Relaxed structures from a DFT study of interstitial Pt in Si2CN4 (Aea2)

They can include metastable forms and reference structures, such as a clean host or a free molecule. Learned potentials proposed many of the starting structures, and made any amorphous part.

A periodic cell (C12N48PtSi24, charge -1, atomic moments summing to 0.7 μB), relaxed in r2SCAN:
85
Lattice="10.9346 0 0 5.4673 -6.963 -7.2743 5.4673 6.963 -7.2743" pbc="T T T"
C 16.392 -0.015 -14.322
C 10.946 0.114 -14.311
N 13.879 -1.182 -11.869
C 13.676 0.005 -11.882
C 19.115 0.012 -11.856
N 19.334 -1.17 -11.845
N 13.487 1.194 -11.812
N 18.875 1.19 -11.787
Si 7.702 -4.201 -9.725
Si 13.137 -4.131 -9.695
Si 15.905 -2.862 -9.677
Si 10.384 -2.839 -9.684
Si 11.468 2.806 -9.706
Si 16.915 2.822 -9.687
Si 8.744 4.154 -9.709
Si 14.195 4.15 -9.692
C 10.951 -0.023 -9.477
C 16.422 -0.023 -9.463
N 11.145 1.166 -9.47
N 10.762 -1.212 -9.419
N 16.329 -1.229 -9.43
N 16.513 1.184 -9.441
N 7.515 3.164 -8.966
N 17.09 -3.899 -8.94
N 11.619 -3.793 -8.937
N 8.865 -3.172 -8.937
N 14.364 -3.173 -8.942
N 12.978 3.177 -8.949
N 10.238 3.724 -8.939
N 15.708 3.81 -8.932
Si 11.456 -4.155 -7.262
Si 8.694 -2.841 -7.266
Si 14.186 -2.801 -7.267
Si 7.653 2.825 -7.281
Si 13.142 2.826 -7.271
Si 10.399 4.122 -7.28
Si 5.921 -4.186 -7.232
Si 15.864 4.238 -7.25
C 13.614 0.001 -7.051
N 11.077 -5.782 -6.999
N 8.311 -1.214 -6.962
N 13.686 -1.202 -7.037
C 8.154 -0.017 -7.028
N 7.992 1.179 -7.035
N 13.526 1.201 -7.013
N 10.783 5.751 -7.032
N 5.102 5.853 -6.78
N 5.201 -5.645 -6.724
N 7.487 -3.839 -6.528
N 12.98 -3.802 -6.52
N 10.226 -3.186 -6.521
N 15.732 -3.03 -6.543
N 6.151 3.225 -6.526
N 11.62 3.165 -6.527
N 8.894 3.755 -6.515
N 14.347 3.784 -6.517
Si 5.993 2.843 -4.856
Si 7.65 -4.15 -4.847
Si 13.121 -4.148 -4.838
Si 4.927 -2.781 -4.845
Si 10.386 -2.814 -4.847
Si 11.469 2.831 -4.847
Si 8.737 4.144 -4.845
Si 14.195 4.162 -4.849
N 10.74 -1.183 -4.597
C 5.471 0.018 -4.591
C 10.938 0.006 -4.615
N 5.692 1.199 -4.647
N 11.129 1.195 -4.587
N 5.272 -1.167 -4.484
N 6.145 -3.764 -4.1
N 11.604 -3.769 -4.09
N 3.418 -3.192 -4.113
N 8.872 -3.175 -4.098
N 7.501 3.211 -4.09
N 12.945 3.257 -4.095
N 4.764 3.77 -4.085
N 10.237 3.767 -4.084
N 2.93 1.226 -2.57
N 3.102 -1.165 -2.199
N 8.342 -1.189 -2.157
C 8.201 0.008 -2.2
N 8.05 1.203 -2.195
C 2.696 0.064 -2.138
Pt 1.444 -0.632 -0.821

A periodic cell (C12N48PtSi24, charge +3, net moment 1 μB), relaxed in HSE06 with forces of up to 0.16 eV/Å left:
85
Lattice="10.9346 0 0 5.4673 -6.963 -7.2743 5.4673 6.963 -7.2743" pbc="T T T"
C 16.378 0.021 -14.344
C 10.947 0.009 -14.247
C 13.661 0.129 -11.869
N 18.889 1.092 -11.866
N 13.599 1.321 -11.862
N 19.268 -1.282 -11.779
N 13.723 -1.074 -11.823
C 19.08 -0.094 -11.849
Si 7.614 -4.228 -9.707
Si 13.149 -4.063 -9.657
Si 10.377 -2.881 -9.724
Si 15.879 -2.766 -9.665
Si 11.462 2.773 -9.709
Si 16.906 2.816 -9.678
Si 8.724 4.091 -9.709
Si 14.197 4.133 -9.656
N 10.769 -1.253 -9.562
C 10.948 -0.062 -9.569
N 11.127 1.124 -9.536
C 16.36 0.027 -9.4
N 16.463 1.221 -9.389
N 16.258 -1.166 -9.341
N 11.62 -3.831 -8.952
N 8.87 -3.259 -8.98
N 10.231 3.722 -8.959
N 17.058 -3.803 -8.948
N 14.353 -3.148 -8.915
N 7.517 3.106 -8.948
N 12.97 3.173 -8.945
N 15.72 3.843 -8.937
Si 11.444 -4.15 -7.256
Si 5.988 -4.139 -7.264
Si 8.735 -2.838 -7.335
N 8.41 -1.107 -7.284
Si 13.098 2.792 -7.263
Si 7.683 2.881 -7.273
Si 10.404 4.177 -7.315
Si 15.843 4.176 -7.25
Si 14.173 -2.809 -7.229
C 8.294 0.046 -7.101
N 10.822 5.791 -7.106
N 5.688 -5.773 -6.964
N 11.005 -5.748 -6.995
C 13.597 -0.021 -6.983
N 13.39 1.159 -6.972
N 13.79 -1.203 -6.921
N 5.268 5.789 -6.933
N 8.21 1.25 -6.749
N 12.969 -3.831 -6.521
N 7.491 -3.669 -6.517
N 15.7 -3.176 -6.513
N 10.237 -3.12 -6.53
N 6.146 3.166 -6.539
N 11.577 3.187 -6.527
N 14.331 3.749 -6.526
N 8.872 3.887 -6.532
Si 5.981 2.821 -4.888
Si 11.351 2.863 -4.866
Si 8.749 4.338 -4.877
Si 13.114 -4.229 -4.846
Si 7.681 -4.037 -4.848
Si 4.897 -2.863 -4.846
Si 10.424 -2.811 -4.845
Si 14.125 4.062 -4.85
C 10.727 0.058 -4.68
N 6.252 1.083 -4.654
Pt 8.325 1.188 -4.689
N 10.456 1.285 -4.682
N 5.252 -1.133 -4.605
N 10.84 -1.114 -4.634
C 5.702 -0.051 -4.648
N 11.613 -3.774 -4.085
N 6.17 -3.715 -4.089
N 3.407 -3.246 -4.107
N 8.88 -3.019 -4.09
N 12.898 3.043 -4.127
N 7.53 3.259 -4.117
N 4.711 3.603 -4.1
N 10.218 3.905 -4.09
N 8.222 1.223 -2.621
C 8.273 0.022 -2.262
N 2.882 -1.252 -2.181
C 2.68 -0.072 -2.19
N 2.472 1.109 -2.162
N 8.351 -1.132 -2.062

A periodic cell (C12N48PtSi24, charge +2), relaxed in HSE06 with forces of up to 0.35 eV/Å left:
85
Lattice="10.9346 0 0 5.4673 -6.963 -7.2743 5.4673 6.963 -7.2743" pbc="T T T"
C 16.39 -0.009 -14.351
C 10.933 0.011 -14.227
N 13.946 -0.98 -11.963
C 13.767 0.201 -11.905
N 18.908 1.09 -11.851
N 19.233 -1.294 -11.776
C 19.071 -0.102 -11.84
N 13.611 1.384 -11.801
Si 7.605 -4.247 -9.699
Si 13.134 -4.01 -9.71
Si 10.374 -2.895 -9.73
Si 15.869 -2.79 -9.661
Si 11.463 2.784 -9.709
Si 16.885 2.804 -9.667
Si 8.707 4.066 -9.689
N 10.739 -1.249 -9.576
C 10.952 -0.064 -9.584
N 11.164 1.12 -9.556
Si 14.194 4.194 -9.647
N 16.27 -1.182 -9.363
C 16.348 0.013 -9.402
N 16.429 1.21 -9.374
N 8.87 -3.293 -8.978
N 11.615 -3.833 -8.94
N 17.054 -3.815 -8.934
N 14.351 -3.153 -8.898
N 7.501 3.076 -8.938
N 12.963 3.214 -8.943
N 10.213 3.696 -8.944
N 15.714 3.85 -8.927
Si 11.444 -4.171 -7.256
Si 8.731 -2.857 -7.336
N 8.408 -1.146 -7.333
Si 7.678 2.848 -7.256
Si 13.1 2.804 -7.269
Si 10.387 4.148 -7.298
Si 5.975 -4.133 -7.245
Si 14.161 -2.815 -7.222
Si 15.844 4.169 -7.237
C 8.294 0.005 -7.12
N 10.826 5.763 -7.125
N 11.027 -5.778 -6.994
C 13.593 -0.02 -7.007
N 13.426 1.167 -7.018
N 5.652 -5.766 -6.939
N 13.747 -1.207 -6.932
N 5.277 5.787 -6.916
N 8.212 1.209 -6.796
N 12.963 -3.841 -6.508
N 7.482 -3.676 -6.509
N 10.229 -3.157 -6.525
N 15.694 -3.151 -6.503
N 6.142 3.16 -6.528
N 11.575 3.165 -6.523
N 14.323 3.757 -6.517
N 8.86 3.862 -6.516
Si 11.324 2.827 -4.862
Si 6.022 2.868 -4.851
Si 8.72 4.338 -4.856
Si 13.117 -4.23 -4.835
Si 7.684 -3.994 -4.831
Si 4.891 -2.818 -4.835
Si 10.432 -2.818 -4.846
Si 14.102 4.041 -4.836
N 10.938 -1.159 -4.668
C 5.709 -0.014 -4.651
C 10.755 0.008 -4.714
N 6.28 1.104 -4.664
Pt 8.368 1.126 -4.735
N 10.488 1.228 -4.722
N 5.228 -1.09 -4.605
N 11.605 -3.807 -4.076
N 6.165 -3.679 -4.08
N 3.401 -3.232 -4.094
N 8.886 -2.975 -4.081
N 12.873 3.02 -4.119
N 4.674 3.578 -4.096
N 10.197 3.864 -4.077
N 7.419 3.506 -4.049
N 8.223 1.259 -2.665
C 8.286 0.069 -2.299
C 2.66 -0.097 -2.173
N 2.45 1.083 -2.161
N 2.862 -1.278 -2.142
N 8.376 -1.081 -2.034

A periodic cell (C12N48PtSi24, charge +1, net moment 1 μB), relaxed in HSE06 with forces of up to 0.11 eV/Å left:
85
Lattice="10.9346 0 0 5.4673 -6.963 -7.2743 5.4673 6.963 -7.2743" pbc="T T T"
C 16.391 -0.001 -14.354
C 10.934 0.01 -14.247
N 13.957 -1.015 -11.949
C 19.073 -0.08 -11.863
C 13.759 0.164 -11.903
N 18.909 1.109 -11.87
N 19.236 -1.268 -11.805
N 13.579 1.347 -11.811
Si 7.626 -4.227 -9.699
Si 13.132 -4.048 -9.712
Si 10.381 -2.873 -9.719
Si 15.87 -2.806 -9.671
Si 11.463 2.797 -9.712
Si 16.889 2.801 -9.673
Si 8.706 4.076 -9.692
Si 14.189 4.202 -9.657
C 10.945 -0.045 -9.554
N 10.734 -1.228 -9.53
N 11.157 1.138 -9.539
N 16.256 -1.19 -9.383
C 16.355 0.004 -9.408
N 16.452 1.2 -9.369
N 8.884 -3.287 -8.965
N 11.617 -3.818 -8.938
N 17.068 -3.807 -8.933
N 14.356 -3.173 -8.91
N 7.495 3.1 -8.939
N 12.965 3.21 -8.948
N 10.214 3.707 -8.944
N 15.71 3.836 -8.935
Si 11.438 -4.156 -7.258
Si 8.728 -2.84 -7.322
N 8.375 -1.16 -7.322
Si 7.676 2.839 -7.256
Si 13.109 2.809 -7.275
Si 10.392 4.149 -7.295
Si 5.979 -4.131 -7.246
Si 14.166 -2.82 -7.238
Si 15.85 4.164 -7.248
C 8.271 0.001 -7.109
N 10.827 5.769 -7.123
N 5.657 -5.767 -6.954
N 11.027 -5.77 -7
N 13.755 -1.205 -6.981
C 13.604 -0.016 -7.033
N 13.443 1.172 -7.031
N 8.185 1.21 -6.867
N 5.274 5.788 -6.94
N 12.959 -3.825 -6.51
N 7.487 -3.696 -6.508
N 10.228 -3.151 -6.52
N 15.69 -3.161 -6.504
N 6.145 3.17 -6.53
N 11.59 3.175 -6.522
N 14.332 3.761 -6.519
N 8.865 3.859 -6.526
Si 11.378 2.819 -4.855
Si 6.005 2.857 -4.852
Si 8.728 4.292 -4.856
Si 13.107 -4.215 -4.836
Si 7.677 -4.016 -4.83
Si 4.885 -2.798 -4.833
Si 10.43 -2.8 -4.841
Pt 8.395 1.085 -4.763
Si 14.13 4.073 -4.839
C 10.899 -0.006 -4.669
N 10.751 1.209 -4.658
N 10.996 -1.195 -4.635
N 5.127 -1.11 -4.59
C 5.522 0.014 -4.618
N 5.992 1.144 -4.609
N 11.589 -3.827 -4.083
N 6.157 -3.687 -4.086
N 3.394 -3.241 -4.091
N 8.883 -3.004 -4.086
N 12.913 3.069 -4.109
N 7.424 3.468 -4.053
N 4.701 3.663 -4.099
N 10.217 3.841 -4.084
N 8.173 1.239 -2.598
C 8.258 0.05 -2.295
C 2.672 -0.083 -2.183
N 2.464 1.098 -2.175
N 2.872 -1.264 -2.144
N 8.366 -1.107 -2.026

A periodic cell (C12N48PtSi24), relaxed in HSE06 with forces of up to 0.33 eV/Å left:
85
Lattice="10.9346 0 0 5.4673 -6.963 -7.2743 5.4673 6.963 -7.2743" pbc="T T T"
C 10.926 0.029 -14.31
C 16.368 0.031 -14.323
N 13.834 -1.153 -11.903
C 13.694 0.038 -11.898
C 19.145 -0.008 -11.895
N 19.031 1.184 -11.891
N 19.26 -1.201 -11.849
N 13.557 1.229 -11.846
Si 7.663 -4.173 -9.698
Si 13.136 -4.126 -9.687
Si 10.402 -2.819 -9.697
Si 15.877 -2.809 -9.686
Si 11.477 2.818 -9.695
Si 16.922 2.806 -9.69
Si 8.738 4.136 -9.691
Si 14.204 4.176 -9.691
C 10.922 0.001 -9.471
N 11.124 1.183 -9.458
N 10.715 -1.179 -9.438
N 16.212 -1.174 -9.44
C 16.389 0.008 -9.422
N 16.562 1.193 -9.346
N 8.915 -3.262 -8.953
N 11.632 -3.755 -8.935
N 17.098 -3.769 -8.934
N 14.365 -3.179 -8.937
N 7.514 3.162 -8.95
N 12.99 3.189 -8.946
N 10.251 3.77 -8.937
N 15.717 3.8 -8.946
Si 5.998 -4.121 -7.256
Si 11.448 -4.111 -7.261
Si 8.722 -2.828 -7.307
Si 14.191 -2.809 -7.264
N 8.168 -1.217 -7.337
Si 7.634 2.847 -7.276
Si 13.142 2.828 -7.268
Si 10.414 4.161 -7.268
Si 15.86 4.176 -7.273
C 8.171 -0.043 -7.077
N 5.648 -5.752 -6.991
N 11.036 -5.739 -7.018
N 13.816 -1.179 -7.027
C 13.654 0.008 -7.041
N 13.493 1.196 -7.007
N 10.759 5.802 -7.032
N 16.202 5.809 -7.027
N 7.878 1.16 -6.942
N 7.516 -3.762 -6.51
N 12.97 -3.774 -6.51
N 15.707 -3.16 -6.51
N 10.24 -3.104 -6.517
N 6.15 3.228 -6.512
N 11.64 3.208 -6.505
N 8.882 3.789 -6.527
N 14.358 3.793 -6.52
Pt 9.451 1.09 -5.592
Si 13.141 -4.159 -4.84
Si 7.69 -4.109 -4.837
Si 4.938 -2.798 -4.835
Si 10.447 -2.794 -4.823
Si 5.995 2.846 -4.84
Si 11.464 2.811 -4.831
Si 14.188 4.143 -4.843
Si 8.735 4.173 -4.842
N 5.289 -1.161 -4.585
C 10.851 -0.057 -4.641
C 5.461 0.026 -4.615
N 5.631 1.214 -4.596
N 11.066 -1.255 -4.463
N 11.13 1.165 -4.419
N 11.607 -3.868 -4.102
N 6.17 -3.758 -4.09
N 3.423 -3.18 -4.091
N 8.899 -3.113 -4.099
N 7.502 3.23 -4.082
N 12.983 3.165 -4.094
N 4.773 3.803 -4.098
N 10.253 3.815 -4.091
C 2.708 -0.029 -2.175
C 8.19 0.019 -2.176
N 2.501 1.149 -2.179
N 8.01 1.203 -2.167
N 2.916 -1.208 -2.112
N 8.365 -1.167 -2.125

A periodic cell (C12N48PtSi24, charge -1, net moment 1 μB), relaxed in HSE06:
85
Lattice="10.9346 0 0 5.4673 -6.963 -7.2743 5.4673 6.963 -7.2743" pbc="T T T"
C 10.885 -0.003 -14.331
C 16.363 0.013 -14.304
N 13.893 -1.192 -11.923
N 19.332 -1.189 -11.872
C 13.67 -0.018 -11.869
C 19.137 -0.007 -11.897
N 18.935 1.175 -11.886
N 13.467 1.161 -11.776
N 11.116 -1.226 -9.83
Si 7.704 -4.103 -9.672
Si 13.118 -4.128 -9.68
Si 10.436 -2.764 -9.721
Si 15.87 -2.83 -9.688
Si 11.473 2.803 -9.701
Si 16.927 2.811 -9.689
Si 8.716 4.145 -9.684
Si 14.2 4.157 -9.7
N 16.237 -1.194 -9.476
C 16.394 -0.006 -9.478
N 11.284 1.159 -9.473
C 10.89 -0.066 -9.411
N 16.542 1.183 -9.442
N 10.249 3.804 -8.961
N 11.602 -3.787 -8.93
N 17.1 -3.78 -8.934
N 14.356 -3.182 -8.929
N 8.894 -3.077 -8.932
N 7.501 3.167 -8.929
N 12.967 3.243 -8.933
N 15.708 3.778 -8.943
Pt 9.627 0.655 -8.125
Si 5.987 -4.163 -7.261
Si 11.429 -4.127 -7.26
Si 14.19 -2.807 -7.257
Si 7.668 2.729 -7.251
Si 13.133 2.837 -7.276
Si 10.386 4.139 -7.276
Si 15.875 4.137 -7.266
Si 8.657 -2.774 -7.228
N 5.505 -5.771 -7.047
N 11.058 -5.761 -6.972
N 13.822 -1.174 -7.008
C 8.222 -0.111 -7.049
C 13.665 0.016 -7.05
N 13.516 1.205 -7.037
N 5.317 5.767 -7.025
N 10.731 5.787 -7.038
N 7.863 1.112 -6.809
N 7.955 -1.306 -6.73
N 7.529 -3.92 -6.535
N 12.957 -3.768 -6.514
N 15.709 -3.174 -6.511
N 10.217 -3.138 -6.521
N 6.154 3.185 -6.515
N 11.63 3.212 -6.508
N 8.885 3.741 -6.518
N 14.355 3.789 -6.521
Si 7.657 -4.181 -4.84
Si 13.117 -4.151 -4.842
Si 4.921 -2.814 -4.833
Si 10.382 -2.81 -4.842
Si 5.996 2.8 -4.847
Si 11.47 2.817 -4.84
Si 8.728 4.125 -4.849
Si 14.203 4.133 -4.842
C 5.452 -0.011 -4.589
C 10.94 -0.004 -4.605
N 5.674 1.164 -4.584
N 11.146 1.176 -4.598
N 5.209 -1.184 -4.527
N 10.746 -1.186 -4.546
N 6.153 -3.764 -4.102
N 11.607 -3.779 -4.092
N 3.406 -3.201 -4.085
N 8.88 -3.207 -4.092
N 7.497 3.195 -4.08
N 12.968 3.201 -4.078
N 4.744 3.699 -4.091
N 10.233 3.746 -4.082
N 2.85 -1.176 -2.174
N 8.41 -1.161 -2.201
C 2.747 0.022 -2.191
C 8.214 0.021 -2.204
N 2.642 1.221 -2.161
N 8.024 1.203 -2.155

A periodic cell (C12N48PtSi24, charge -2), relaxed in HSE06 with forces of up to 0.19 eV/Å left:
85
Lattice="10.9346 0 0 5.4673 -6.963 -7.2743 5.4673 6.963 -7.2743" pbc="T T T"
C 16.445 -0.05 -14.307
C 11.288 -0.004 -14.32
C 13.514 0.036 -12.431
N 13.765 -1.178 -12.014
N 19.275 -1.171 -11.855
C 19.161 0.023 -11.872
N 13.471 1.138 -11.79
N 19.025 1.215 -11.817
Si 7.673 -4.211 -9.688
Si 13.153 -4.147 -9.705
Si 10.412 -2.831 -9.682
Si 15.883 -2.819 -9.698
Si 11.477 2.81 -9.703
Si 16.928 2.828 -9.684
Si 14.204 4.131 -9.715
Si 8.721 4.211 -9.653
C 10.949 -0.01 -9.454
C 16.367 0.014 -9.479
N 16.523 1.202 -9.45
N 10.796 -1.2 -9.419
N 16.221 -1.176 -9.446
N 11.085 1.181 -9.421
N 7.526 3.143 -8.953
N 11.638 -3.804 -8.936
N 17.099 -3.767 -8.944
N 8.903 -3.208 -8.946
N 14.366 -3.186 -8.941
N 12.988 3.179 -8.939
N 10.257 3.774 -8.949
N 15.717 3.81 -8.947
Si 5.98 -4.194 -7.263
Si 11.502 -4.183 -7.261
Si 8.74 -2.863 -7.27
Si 14.22 -2.823 -7.264
Si 7.65 2.783 -7.274
Si 13.173 2.823 -7.266
Si 10.414 4.083 -7.271
Si 15.884 4.267 -7.267
C 8.181 -0.042 -7.052
C 13.674 -0.005 -7.055
Pt 7.819 6.414 -7.063
N 11.228 -5.842 -7.029
N 5.456 -5.744 -7.027
N 8.488 -1.201 -7.02
N 13.797 -1.197 -7.028
N 7.87 1.116 -7.038
N 13.543 1.186 -7.033
N 10.73 5.736 -6.989
N 16.04 5.89 -7.047
N 7.505 -3.772 -6.524
N 13.001 -3.783 -6.5
N 10.256 -3.253 -6.518
N 15.731 -3.129 -6.51
N 6.163 3.233 -6.523
N 11.655 3.162 -6.516
N 8.943 3.625 -6.511
N 14.376 3.783 -6.511
Si 7.671 -4.233 -4.859
Si 5.999 2.859 -4.856
Si 8.712 4.192 -4.872
Si 13.167 -4.121 -4.816
Si 4.956 -2.79 -4.832
Si 10.401 -2.845 -4.849
Si 11.464 2.824 -4.835
Si 14.192 4.157 -4.844
N 5.334 -1.156 -4.564
N 10.765 -1.198 -4.641
C 5.467 0.035 -4.615
C 10.927 -0.008 -4.646
N 5.611 1.224 -4.625
N 11.076 1.182 -4.622
N 6.163 -3.77 -4.09
N 11.639 -3.776 -4.087
N 8.895 -3.215 -4.108
N 3.425 -3.113 -4.076
N 7.513 3.188 -4.095
N 12.972 3.2 -4.09
N 4.777 3.806 -4.087
N 10.235 3.792 -4.099
N 2.579 1.136 -2.334
N 8.312 -1.201 -2.248
C 8.197 -0.008 -2.235
N 8.057 1.183 -2.2
N 2.858 -1.193 -1.935
C 2.623 0.057 -1.691

A periodic cell (C12N48PtSi24, charge -3, net moment 1 μB), relaxed in HSE06 with forces of up to 0.21 eV/Å left:
85
Lattice="10.9346 0 0 5.4673 -6.963 -7.2743 5.4673 6.963 -7.2743" pbc="T T T"
C 16.433 -0.018 -14.366
C 11.069 -0.028 -13.942
Pt 11.415 -0.41 -11.95
N 19.39 -1.197 -11.887
N 14.117 -1.048 -11.891
C 13.351 0.006 -11.915
C 19.15 -0.02 -11.906
N 18.891 1.15 -11.876
N 13.764 1.231 -11.884
C 11.079 -0.056 -9.918
Si 7.678 -4.133 -9.696
Si 13.143 -4.129 -9.725
Si 10.43 -2.757 -9.691
Si 15.881 -2.831 -9.7
Si 11.467 2.682 -9.721
Si 16.92 2.819 -9.69
Si 8.755 4.122 -9.705
Si 14.179 4.137 -9.709
C 16.418 -0.009 -9.466
N 16.234 -1.191 -9.425
N 16.634 1.171 -9.427
N 10.744 -1.176 -9.329
N 11.131 1.11 -9.347
N 11.631 -3.807 -8.956
N 7.503 3.205 -8.951
N 12.972 3.172 -8.951
N 10.254 3.732 -8.97
N 15.686 3.75 -8.955
N 17.115 -3.759 -8.948
N 8.905 -3.195 -8.945
N 14.366 -3.193 -8.944
Si 6.005 -4.234 -7.267
Si 11.46 -4.153 -7.288
Si 8.728 -2.809 -7.279
Si 14.212 -2.845 -7.27
Si 13.136 2.796 -7.291
Si 7.68 2.855 -7.269
Si 10.415 4.121 -7.306
Si 15.868 4.233 -7.284
N 5.617 -5.814 -7.191
N 16.089 5.854 -7.246
C 8.223 0.025 -7.059
N 10.855 5.754 -7.133
N 11.106 -5.79 -7.031
N 8.367 -1.164 -7.011
N 13.821 -1.214 -7.014
C 13.658 -0.026 -7.046
N 8.057 1.215 -7.04
N 13.514 1.163 -7.003
N 7.512 -3.753 -6.529
N 12.976 -3.801 -6.523
N 10.248 -3.19 -6.526
N 15.719 -3.196 -6.531
N 6.159 3.208 -6.537
N 11.627 3.172 -6.521
N 14.358 3.743 -6.528
N 8.905 3.816 -6.53
Si 7.701 -4.211 -4.86
Si 4.959 -2.85 -4.859
Si 10.391 -2.831 -4.85
Si 6.025 2.84 -4.863
Si 14.219 4.104 -4.862
Si 13.128 -4.164 -4.849
Si 11.452 2.825 -4.847
Si 8.736 4.294 -4.848
C 5.503 -0.01 -4.657
N 5.242 -1.182 -4.622
N 10.83 -1.201 -4.628
C 10.967 -0.01 -4.64
N 5.765 1.161 -4.649
N 11.118 1.178 -4.603
N 6.178 -3.775 -4.105
N 11.622 -3.785 -4.094
N 3.428 -3.216 -4.108
N 8.875 -3.123 -4.116
N 7.52 3.246 -4.11
N 12.965 3.198 -4.101
N 4.75 3.679 -4.076
N 10.236 3.76 -4.092
N 2.595 1.18 -2.259
N 2.949 -1.191 -2.203
N 8.303 -1.191 -2.196
C 2.76 -0.006 -2.241
C 8.195 0.001 -2.236
N 8.059 1.194 -2.25

A periodic cell (C12N48PtSi24, charge -4), relaxed in HSE06:
85
Lattice="10.9346 0 0 5.4673 -6.963 -7.2743 5.4673 6.963 -7.2743" pbc="T T T"
C 16.349 -0.072 -14.382
C 10.884 0.09 -14.319
N 14.025 -1.122 -11.871
C 13.708 0.027 -11.934
N 13.38 1.176 -11.927
N 19.385 -1.135 -11.807
C 19.201 0.052 -11.835
N 19.051 1.241 -11.785
Si 13.102 -4.263 -9.758
Si 14.051 4.29 -9.761
Si 7.64 -4.181 -9.688
Si 10.426 -2.838 -9.68
Si 15.83 -2.809 -9.693
Si 11.416 2.883 -9.675
Si 16.881 2.907 -9.67
Si 8.664 4.276 -9.691
N 10.784 -1.167 -9.481
N 16.081 -1.12 -9.501
C 10.907 0.03 -9.458
C 16.278 0.066 -9.492
N 11.027 1.225 -9.389
N 16.461 1.254 -9.44
N 8.884 -3.157 -8.957
N 15.641 3.909 -8.957
N 11.645 -3.766 -8.902
N 17.104 -3.635 -8.908
N 14.358 -3.287 -8.93
N 7.489 3.181 -8.937
N 12.956 3.186 -8.933
N 10.212 3.883 -8.923
Si 5.97 -4.035 -7.251
Si 8.758 -2.821 -7.275
Si 14.201 -2.814 -7.272
Si 13.141 2.84 -7.269
Si 7.666 2.867 -7.263
Si 15.852 4.211 -7.267
Si 11.495 -4.257 -7.232
N 13.767 -1.166 -7.174
Si 10.473 4.242 -7.234
N 8.44 -1.154 -7.052
C 13.697 0.028 -7.101
N 5.546 -5.678 -7.032
C 8.231 0.03 -7.043
N 8.037 1.214 -7.007
N 13.615 1.223 -7.013
N 5.279 5.859 -6.982
N 11.366 -5.853 -6.745
N 11.161 5.694 -6.719
N 7.496 -3.72 -6.504
N 13 -3.735 -6.479
N 10.26 -3.212 -6.523
N 15.729 -3.036 -6.482
N 11.601 3.077 -6.54
N 6.138 3.213 -6.518
N 8.905 3.832 -6.528
N 14.339 3.841 -6.507
Si 10.402 -2.852 -4.851
Si 11.473 2.801 -4.851
Si 8.76 4.183 -4.853
Si 7.64 -4.131 -4.835
Si 13.195 -4.083 -4.811
Si 5.017 -2.612 -4.759
Si 6.019 2.755 -4.809
Si 14.204 4.174 -4.819
N 10.676 -1.193 -4.639
C 10.901 -0.016 -4.627
N 11.103 1.165 -4.61
N 5.808 1.166 -4.491
N 5.543 -1.119 -4.382
N 6.132 -3.818 -4.089
N 11.656 -3.74 -4.07
N 8.928 -3.282 -4.093
N 3.473 -3.114 -4.078
N 12.959 3.238 -4.095
N 7.497 3.348 -4.098
N 4.774 3.764 -4.082
N 10.25 3.753 -4.088
C 6.136 -0.007 -4.024
C 7.385 -0.054 -2.945
N 7.851 -1.235 -2.643
N 7.861 1.069 -2.463
N 2.453 -1.2 -2.422
N 2.209 1.151 -2.291
C 2.764 -0.02 -2.039
Pt 4.076 0.721 -0.893

A periodic cell (C12N48PtSi24, charge +4), relaxed in HSE06 with forces of up to 0.14 eV/Å left:
85
Lattice="10.9346 0 0 5.4673 -6.963 -7.2743 5.4673 6.963 -7.2743" pbc="T T T"
C 10.947 0.01 -14.262
C 16.373 0.033 -14.336
C 19.089 -0.077 -11.852
N 18.886 1.106 -11.873
N 13.521 1.244 -11.863
N 19.288 -1.263 -11.778
N 13.61 -1.157 -11.774
C 13.564 0.056 -11.84
N 15.704 -3.036 -11.369
Si 7.621 -4.217 -9.708
Si 10.379 -2.867 -9.718
Si 15.888 -2.748 -9.666
Si 11.458 2.769 -9.705
Si 16.918 2.827 -9.687
Si 8.736 4.109 -9.714
Si 14.2 4.084 -9.667
Si 13.164 -4.077 -9.613
N 10.772 -1.25 -9.54
C 10.942 -0.058 -9.548
N 11.113 1.128 -9.511
C 16.369 0.041 -9.408
N 16.485 1.233 -9.397
N 16.255 -1.15 -9.346
N 11.627 -3.831 -8.965
N 17.061 -3.79 -8.96
N 8.871 -3.238 -8.977
N 7.526 3.121 -8.954
N 10.242 3.738 -8.968
N 14.356 -3.132 -8.919
N 12.969 3.16 -8.939
N 15.723 3.844 -8.947
Si 5.992 -4.146 -7.281
Si 11.451 -4.144 -7.258
Si 8.735 -2.847 -7.328
Si 13.107 2.791 -7.256
Si 7.686 2.904 -7.286
Si 10.417 4.189 -7.329
Si 15.842 4.186 -7.263
Si 14.183 -2.793 -7.223
N 8.398 -1.099 -7.229
C 8.278 0.058 -7.074
N 10.805 5.803 -7.087
N 5.683 -5.772 -6.981
N 11.013 -5.737 -6.996
C 13.604 -0.014 -6.964
N 13.814 -1.192 -6.904
N 13.381 1.163 -6.945
N 5.27 5.79 -6.947
N 8.193 1.267 -6.725
N 12.977 -3.823 -6.535
N 7.499 -3.699 -6.522
N 15.711 -3.179 -6.524
N 10.246 -3.108 -6.538
N 6.148 3.172 -6.546
N 11.586 3.203 -6.532
N 14.341 3.754 -6.527
N 8.887 3.888 -6.538
Si 13.124 -4.217 -4.858
Si 7.669 -4.084 -4.858
Si 4.903 -2.896 -4.856
Si 10.412 -2.829 -4.852
Si 5.941 2.799 -4.917
Si 11.374 2.892 -4.872
Si 14.132 4.088 -4.857
Si 8.792 4.34 -4.9
C 10.684 0.083 -4.668
Pt 8.306 1.242 -4.651
N 10.44 1.321 -4.664
N 5.29 -1.157 -4.607
N 10.734 -1.093 -4.627
C 5.719 -0.072 -4.646
N 6.25 1.079 -4.647
N 7.598 3.113 -4.161
N 6.172 -3.741 -4.092
N 11.627 -3.747 -4.092
N 3.412 -3.234 -4.112
N 8.88 -3.086 -4.096
N 12.914 3.061 -4.128
N 4.732 3.62 -4.102
N 8.233 1.219 -2.599
C 8.276 0.005 -2.262
N 2.894 -1.236 -2.193
C 2.687 -0.057 -2.198
N 2.476 1.124 -2.167
N 8.35 -1.154 -2.118
